Calculated properties

ordered Hf0.5Ti0.5O2 in No. 109 was studied in PET-OMat-S (machine-learned potential), where its lowest optical phonon at the zone centre (negative if imaginary) equals -44.29 cm⁻¹.
RbKO in No. 166 was studied in TPSS, where its volume equals 24.6 Å³/atom.
Within evGW0@r2SCAN, Cd4SSe3 in Pm (+0.8% biaxial strain in the (001) plane) is found to have a calculated smallest direct gap of 1.448 eV.
cubic K2LiAlF6 was studied in DFT (PBEsol), where its volume equals 12.0 Å³/atom. Experimentally, it has a volume of 12.06 Å³/atom (diffraction).
Mg2ZnO3 in No. 139 was studied in HSE06+BSE, where its refractive index at 589 nm with excitons equals 1.906.
Within DFT (PBEsol), Hg2GeTe4 in I-4 is found to have a lowest optical phonon at the zone centre (negative if imaginary) of 33.88 cm⁻¹.
Within HSE06 hybrid DFT, ZrPt2S2Te4 in P3m1 (+2.25% biaxial strain in the (0001) plane, other dimensions held) is found to have a calculated band gap of 0.00 eV.
ordered PtS0.6SeTe0.4 in No. 156 (P = 8 GPa) was studied in optB88-vdW, where its density of states within about 0.4 eV of the Fermi level equals 0.288 states/eV per atom.
HfRuI2Br4 in No. 12 was studied in vdW-DF, where its formation energy equals -1.14 eV/atom.
L21 HfPd2Al was studied in M06-SX, where its calculated band gap equals 0.00 eV. Experiment gives it a band gap of 0 eV (L2_1, a metal, no gap).
HBiS2 in C2/m was studied in DFT-LDA, where its calculated band gap equals 1.08 eV.
ordered HfSi0.5Ge0.5O4 in No. 119 was studied in SevenNet-0 (machine-learned potential) (remark: without LO-TO splitting), where its highest zone-center phonon frequency equals 937 cm-1.
Within r2SCAN-L, ScCo in No. 221 is found to have a formation energy of -0.37 eV/atom.
LiTi2As3 in No. 115 was studied in PET-OMat-S (machine-learned potential), where its volume equals 16.6 Å³/atom.
Within HSE06 hybrid DFT, MgC2 in P6/mmm (on the lattice of MgB2) is found to have a density of states within about 0.2 eV of the Fermi level of 0.343 states/eV per atom and a mean Fermi velocity of 8.823 10⁵ m/s.
Within SCAN+rVV10, Mg2Cd2SeS3 in P1 is found to have a calculated band gap of 2.24 eV.